Computed values

compound & space group & case & functional & remark & result & experiment \\
\hline
FeP4 & C2221 & - & r2SCAN+rVV10 & - & magnetic moment 0.00 μB/atom & - \\
monoclinic BiZr$_{3}$Te & #11 & - & r2SCAN & - & incompressibility 74 GPa & - \\
Sr8Ca15ScSb16 & Cm & - & HSE06 & - & formation energy -1.15 eV per atom & - \\
HfGeSe & P4/nmm & (001) surface & r2SCAN & - & electron work function 4.69 eV & - \\
alpha-W$_{2}$ZrO$_{8}$ & - & - & r2SCAN+rVV10 & - & formation energy -2.65 eV per atom & - \\
monoclinic AgGeSiP$_{3}$ & #8 & - & HSE06 & - & magnetic moment 0.00 μB/atom & - \\
monoclinic Gd$_{5}$Te$_{7}$ & #12 & - & r2SCAN & - & mean atomic volume 35.1 Å^3/atom & - \\
trigonal InTiZrN & #164 & neutral Zr vacancy (VZr) & r2SCAN & - & net magnetic moment of the vacancy supercell relative to the pristine supercell 0.00 Bohr magnetons & - \\
rhombohedral In$_{2}$CaSe$_{4}$ & #166 & - & r2SCAN+rVV10 & - & E$_{exf}$ 15.6 meV/Å^2; exfoliation energy E$_{exf}$ (dispersion term omitted) 3.87 meV/Å^2 & - \\
monoclinic RuCa$_{3}$O$_{6}$ & #14 & - & r2SCAN & - & G-modulus 57 GPa; E 150 GPa & - \\
cubic V$_{2}$ZrO$_{7}$ & #205 & - & r2SCAN+U & - & theoretical density 2.86 g/cm^3; energy relative to the most stable decomposition products -33 meV/atom & density 3.0223 g/cm³ (cubic, ceramic, 300 K, XRD Rietveld refinement) \\
cubic OsNbTa$_{2}$ (110) & #225 & - & r2SCAN & on (110), O next to Nb and Ta, H to Os and Ta & dissociation barrier of adsorbed H$_{2}$O (r2SCAN) 0.26 eV; DFT-r2SCAN energy of side-by-side H$_{2}$O dissociation products -2.78 eV; H$_{2}$O dissociation TS energy (r2SCAN) -0.616 eV & - \\
Ca3UN4 & I4/mmm & - & HSE06 & - & formation energy -1.39 eV per atom & - \\
uzonite (As$_{4}$S$_{5}$) & - & Mg interstitial (Mg$_{\mathrm{i}}$) & the study of a defect (r2SCAN+rVV10, against HSE06's band edges) & - & ΔE$_{f}$ of the defect at midgap under optimal growth conditions for its formation 2.05 eV; energy to form the interstitial from its elemental reservoir at a mid-gap Fermi level -1.14 eV & - \\
cubic Ga$_{3}$Ru$_{4}$Mn (110) & #229 & - & RPBE & on the MnRu2Ga side of (110), next to Mn and Ru & RPBE energy barrier for dissociative chemisorption of N$_{2}$(g) 1.51 eV; RPBE activation energy for N$_{2}$* dissociation 2.05 eV; DFT-RPBE transition state energy for dissociative chemisorption of N$_{2}$ 1.505 eV; DFT-RPBE energy of side-by-side N$_{2}$ dissociation products -1.19 eV & - \\
Mn2Ga2S5 & P-3m1 & (0001) surface & r2SCAN+U+rVV10 & - & surface energy γ 0.13 J m⁻² & - \\
filled beta-Mn-type Pt$_{2}$Mo$_{3}$N (110) & - & - & r2SCAN & - & surface energy γ 2.76 J m⁻² & - \\
monoclinic GeVTe$_{6}$ (001) & #12 & - & r2SCAN+rVV10 & - & surface energy γ 0.25 J m⁻² & - \\
monoclinic NdLiO$_{2}$ & #14 & - & HSE06 & - & theoretical density 6.18 g/cm^3; energy relative to the most stable decomposition products 8 meV/atom & - \\
cubic Mg$_{3}$N$_{2}$ & #206 & - & HSE06 & - & theoretical smallest direct band-gap energy E$_{g}$,dir 2.78 eV & band gap 2.8 eV (anti-bixbyite) \\
rhombohedral IrCa$_{3}$O$_{6}$ & #148 & - & r2SCAN & - & mean atomic volume 13.8 Å^3/atom & - \\
orthorhombic MoAlO$_{4}$ & #65 & - & r2SCAN & - & G-modulus 136 GPa; E 345 GPa & - \\
ScHf5N5 & C2/m & (010) surface & r2SCAN & - & surface energy γ 1.68 J m⁻² & - \\
tetragonal LiYSe$_{2}$O$_{8}$ & #82 & - & PBE0 & - & theoretical bandgap 6.63 eV & - \\
cubic AlAcO$_{3}$ & #221 & - & HSE06 & - & smallest vertical energy difference, up to 5 eV, between the electron band and the next band near the conduction band edge in HSE06 0.00 eV & - \\
orthorhombic Ti$_{4}$MgN$_{5}$ (010) & #71 & - & r2SCAN & - & molecular CH$_{4}$ adsorption energy (DFT, r2SCAN) -0.09 eV & - \\
monoclinic NbCuO$_{3}$ & #12 & - & r2SCAN+rVV10 & - & mean atomic volume 13.3 Å^3/atom & volume 13.54 Å³/atom (diffraction) \\
monoclinic Ta$_{5}$C$_{4}$ & #12 & - & r2SCAN & - & theoretical density 14.53 g/cm^3; energy relative to the most stable decomposition products 25 meV/atom; atomization energy per atom 8.50 eV per atom; DOS(E$_{F}$) 0.27 per eV per atom & - \\
orthorhombic LiSiON & #29 & - & HSE06 & - & theoretical bandgap 7.14 eV & - \\
hexagonal SnZrCu$_{2}$ (11$\bar{2}$1) & #194 & - & PBEsol & - & electron work function 4.29 eV & - \\
NdIr2Ge2 & P4/nmm & - & r2SCAN & - & mean atomic volume 18.3 Å^3/atom & - \\
tetragonal BiCu$_{2}$BaSb (112) & #129 & slab: large & r2SCAN & - & energy of sulfur adsorption with the regularized-restored SCAN (r²SCAN) functional -1.23 eV & - \\